R-Nb2O5(110) (space group C2/m) (11.0 Å film) was studied in PBE, where its electron affinity equals 4.24 eV. In experiments on Nb2O5 (phase not stated), the electron affinity is 4.25 eV. The (11-20) surface of CuPt-ordered Ga2AsSb (space group R3m) (4.2 Å film) was studied in PBEsol, where its electron affinity equals 3.84 eV. B1 PbTe(001) (12.9 Å film) was studied in SCAN, where its electron affinity equals 3.49 eV. When PbTe (Fm-3m) is measured, the electron affinity is 4.7 eV. Within PBE, AgP2(001) (space group P21/c) (10.9 Å film) is found to have an electron affinity of 4.99 eV. Al2PSb(11-20) (space group R3m) (8.2 Å film) was studied in PBEsol, where its electron affinity equals 4.33 eV. Within PW91, 4H-Ge(0001) (6.7 Å film, hydrogen-capped) is found to have an electron affinity of 4.18 eV. Within HSE06, zinc-blende ZnSe(110) (space group F-43m) (10.1 Å film) is found to have an electron affinity of 3.58 eV. Measurements on the (110) surface of ZnSe (F-43m) find an electron affinity of 4.12 eV ((110) face, photoemission ionisation energy minus band gap). An isolated sheet of MoSeTe (space group P63mc) (1 layer) was studied in r²SCAN (remark: doubtful), where its electron affinity equals 4.34 eV.